Q: What does r2SCAN meta-GGA give for ZrSn3O8 (I-42m, tetragonal)?
A: The volume is 11.4 Å³/atom.

Q: What does rev-vdW-DF2 give for CrSBr (Pmmn, orthorhombic)?
A: The volume is 22.0 Å³/atom.

Q: What does SevenNet-l3i5 (machine-learned potential) give for ordered Cd0.5Zn0.5Se0.5Te0.5 (P3m1, trigonal)?
A: The volume is 29.8 Å³/atom.

Q: What does PET-OMat-S (machine-learned potential) give for ordered Sn0.25Si0.25Ge0.5 (P-4m2, tetragonal)?
A: The volume is 25.7 Å³/atom.

Task: estimate the MACE-MPA-0 (machine-learned potential) result for Mg2PCl (P-6m2).
Answer: volume 22.8 Å³/atom

Q: What does r2SCAN meta-GGA give for D019 Mg3Al?
A: The volume is 20.5 Å³/atom.

Experimentally, Co2C (Pnnm) has a volume of 9.38 Å³/atom (diffraction).
Q: What does PET-OMat-S (machine-learned potential) give for Co2C (Pnnm)?
A: The volume is 9.1 Å³/atom.

Q: What does DFT-LDA give for Hf2Ti7 (Amm2, orthorhombic)?
A: The volume is 16.9 Å³/atom.

Q: What does DFT (PBE) give for FeAl2F9 (P-3m1)?
A: The volume is 13.0 Å³/atom.

Task: estimate the DFT (PBE) result for InAlO3 (R32, rhombohedral).
Answer: volume 10.9 Å³/atom

Q: What does DFT (PBEsol) give for HfTi3AuZn (Cm, monoclinic)?
A: The volume is 17.0 Å³/atom.

Q: What does PET-OMat-S (machine-learned potential) give for PdIrGe (Pm, monoclinic)?
A: The volume is 15.4 Å³/atom.